First-principles data

When AgCu2BiSe4 (I-42m, no. 121) is calculated with HSE06, the formation energy is -0.20 eV per atom.
When C17H15NO4 (P1, no. 1) (under 3 GPa pressure) is calculated with PBEsol+D3(BJ), the calculated smallest valence-to-conduction band gap at the same k-point is 2.283 eV.
When FePd4Ni4 (C2/m) (+2% biaxial strain in the (100) plane, other dimensions held) is calculated with PBEsol, the near-Fermi-level density of states (DOS, window half-width ≈ 0.2 eV) is 1.204 states/eV per atom, the degree of spin polarisation around EF is -73.85 %, the largest on-site spin moment is 3.183 μ_B, the strain energy per atom is 14.44 meV per atom and the mean in-plane normal stress in the tension-positive convention is 8.587 GPa.
When VTiTaB3 (Imm2, no. 44) is calculated with r²SCAN, the near-Fermi-level density of states (DOS, window half-width ≈ 0.2 eV) is 0.259 states/eV per atom.
When Fe5Ni6Al (Immm, no. 71) (+0.75% uniaxial strain parallel to [001]) is calculated with PBEsol, the lattice parameter a is 3.519 Å, the cell length b is 7.015 Å, the c is 10.61 Å, the crystallographic density Dx is 8.346 g/cm³, the mean nearest-neighbor separation is 2.449 Å and the min. Ni–1NN distance is 2.428 Å.
We ran MACE-MPA-0 (machine-learned potential) on YLuIn2Al4 (P4/mmm, no. 123) and found that its incompressibility is 64 GPa.
We ran vdW-DF-cx on Sc4Bi3Se (Cmmm, no. 65) (under 1.5 GPa pressure) and found that its calculated band-gap energy is 0.00 eV.
When CF2OS (P21/c) is calculated with HSE06+D3(BJ), the calculated smallest valence-to-conduction band gap at the same k-point is 4.945 eV.
We ran MEAM (force field) on CoFe2Ni5 (Cmmm) and found that its Hill shear modulus is 86.21 GPa, its isotropic Young's modulus in the Voigt–Reuss–Hill (VRH) scheme is 225.2 GPa, its Poisson's ratio (Hill) is 0.306, its longitudinal wave speed cL in a polycrystal is 6.001 km/s, its transverse acoustic velocity vT in polycrystalline form is 3.174 km/s and its elastic Debye temperature θD is 471.3 K.
We ran HISS on TaRuFeTl (F-43m, no. 216) and found that its lowest optical phonon frequency at Γ (imaginary shown as negative) is 142.1 cm-1.
When C6N12O16 (P21/c) (at 3 GPa) is calculated with rVV10, the average volume per atom is 10.4 Å³/atom. Experimentally, C6N12O16 (P21/c) at ambient pressure has a volume of 12.14 Å³/atom (298 K, diffraction).
When InNbO4 (P2/c) (-0.8% uniaxial strain along [100]) is calculated with HSE06, the calculated smallest valence-to-conduction band gap at the same k-point is 4.942 eV.
We ran LDA on MgGeS2 (P4/mmm, no. 123) and found that its C44 is 37.27 GPa, its Poisson's ratio (Hill) is 0.227, its longitudinal wave speed cL in a polycrystal is 6.311 km/s, its transverse acoustic velocity vT in polycrystalline form is 3.753 km/s and its elastic Debye temperature θD is 471.6 K.
When CsAgGeF6 (P312, no. 149) is calculated with r²SCAN, the C11 is 42.16 GPa, the C12 is 38.46 GPa, the C13 is 16.84 GPa, the C33 is 24.72 GPa and the C44 is 11.15 GPa.
We ran r²SCAN on TiMoCo (Imm2) (on the lattice of WMoCo) and found that its transverse acoustic velocity vT in polycrystalline form is 2.645 km/s and its elastic Debye temperature θD is 367.8 K.
We ran HSE06 on ordered PtSe0.125S0.875 (P1, no. 1) and found that its calculated smallest valence-to-conduction band gap at the same k-point is 1.322 eV.